Computed values

| Formula | Symmetry | System | Functional | Remark | Result | observed |
|---|---|---|---|---|---|---|
| NaLaBi2O6 | R3 | - | SevenNet-0 (machine-learned potential) | - | stiffness matrix element C44 37.26 GPa; ν_VRH 0.306; polycrystalline longitudinal sound velocity 4.103 km/s; polycrystalline shear wave velocity 2.169 km/s; elastic Debye temperature θ_D 286.6 K | - |
| V5Pb | Cmmm | - | MACE-MPA-0 (machine-learned potential) | - | ΔE_f 0.2 eV atom⁻¹ | - |
| CaZnF4 | I4_1/a | - | SevenNet-0 (machine-learned potential) | - | ΔE_f -3.1 eV atom⁻¹ | - |
| tantalum tetratelluride (TaTe4) | P4/mcc | - | PET-OMAD-S (machine-learned potential) | - | volume 29 Å³/atom | TaTe4 (P4cc): volume = 28.89 Å³/atom (diffraction) |
| Ga4P2AsSb | P-4m2 | - | HLE17 | - | hole effective mass m_h* harmonically averaged over directions 0.137 m0 | - |
| WMo2S2Se4 | Cm | - | rVV10 | - | lowest optical phonon frequency at Γ (imaginary shown as negative) 89.42 cm^-1 | - |
| Au2Pd2SnSb | I4mm | - | PBEsol | - | DOS within ~0.2 eV of E_F 0.460 states/eV per atom; polycrystalline shear modulus in the Voigt-Reuss-Hill approximation 26.25 GPa; modulus of elasticity (Hill average) 73.62 GPa; stiffness matrix element C11 151.8 GPa; stiffness matrix element C12 93.27 GPa; stiffness matrix element C13 112.9 GPa | - |
| SnSi2Ge3 | Cm | (001) plane strained biaxially by +2%, remaining dimensions unchanged | LC-ωPBE | - | computed smallest valence-to-conduction band gap at the same k-point 5.320 eV | - |
| TiTaCSi | Pmm2 | at the lattice parameters of TiVCSi | r²SCAN | - | ⟨d_NN⟩ 2.209 angstrom; average first-shell bond length around the Ta site 2.174 angstrom | - |
| Lu2PdAl6 | P-3m1 | - | PBEsol | - | ΔE_f -0.5 eV atom⁻¹ | - |
| Sr2Se3 | I4_1md | - | r²SCAN | - | ΔE_f -1.8 eV atom⁻¹ | - |
| Ba2ZrPbO6 | Fm-3m | uniaxial strain ε = -1% along [111] | PBEsol | - | lowest optical phonon frequency at Γ (imaginary shown as negative) -107.6 cm^-1; direction-averaged optical dielectric constant 5.202; long-wavelength index of refraction (isotropic average) 2.281; n_e − n_o -0.010 | - |
| InAu2AsS4 | P1 | at the lattice parameters of InAu2AsSe4 | PBEsol | without LO-TO splitting | top zone-centre optical mode 348 cm^-1 | - |
| ThSi2-type yttrium disilicide | - | under biaxial strain of +1.5% in the (001) plane | PET-OMat-S (machine-learned potential) | - | lowest optical phonon frequency at Γ (imaginary shown as negative) 99.74 cm^-1 | - |
| LiGeP | P3m1 | - | r2SCAN-L | - | computed band gap 0.7 eV | - |
| V6AlSn | Pm-3 | - | PBEsol | - | ΔE_f -0.1 eV atom⁻¹ | - |
| Y4RuCu3 | P4/mmm | - | rev-vdW-DF2 | - | ΔE_f -0.3 eV atom⁻¹ | - |
| In2AlAsSb2 | P3m1 | (0001) plane strained biaxially by +2%, remaining dimensions unchanged | r2SCAN+SOC | - | elastic strain energy 8.910 meV atom⁻¹; average in-plane stress (tensile positive) 2.209 GPa | - |
| Ti4GaSn | P-6m2 | under biaxial strain of -4.5% in the (11-20) plane | HSE06 | - | computed band gap 0.0 eV | - |
| SnGe2Si2 | R3m | - | HSE06 | doubtful: it includes the strain energy of another functional's geometry | ΔE_f 0.1 eV atom⁻¹ | - |
| LaRh2Zn2B | P4/mmm | - | MACE-MPA-0 (machine-learned potential) | - | lowest optical phonon frequency at Γ (imaginary shown as negative) 83.77 cm^-1 | - |
| LaFClI | R3m | - | r2SCAN+D3(BJ) | doubtful | electron effective mass m* 3.78 m0 | - |
| CaMg2Sb2O8 | P-3 | - | PBEsol | - | stiffness matrix element C33 100.5 GPa; stiffness matrix element C44 10.95 GPa; ν_VRH 0.380; polycrystalline longitudinal sound velocity 5.167 km/s; polycrystalline shear wave velocity 2.273 km/s; elastic Debye temperature θ_D 302.4 K | - |
| B3As2Sb | I-4m2 | - | HSE06 | - | computed smallest valence-to-conduction band gap at the same k-point 1.559 eV | - |